As2SeS2 (Cm)
functional: rev-vdW-DF2
compression modulus: 32 GPa

Al3Ag (Pm-3m, #221)
functional: EAM (force field)
compression modulus: 96 GPa

B2 FeCo
functional: optB88-vdW
compression modulus: 177 GPa
experiment: bulk modulus 188 GPa (300 K)

Ge3As4 (P-43m, #215)
functional: r²SCAN
compression modulus: 55 GPa

Na2Au3 (Immm)
functional: PET-MAD-S 1.6 (machine-learned potential)
compression modulus: 46 GPa

ZnCdSn2O6 (R3, #146)
functional: r²SCAN
compression modulus: 155 GPa

α-Ge
functional: LDA
compression modulus: 73 GPa
experiment: bulk modulus 75.2 GPa (diamond, 300 K)

CuSn4 (Ccce)
functional: PET-OMAD-S (machine-learned potential)
compression modulus: 56 GPa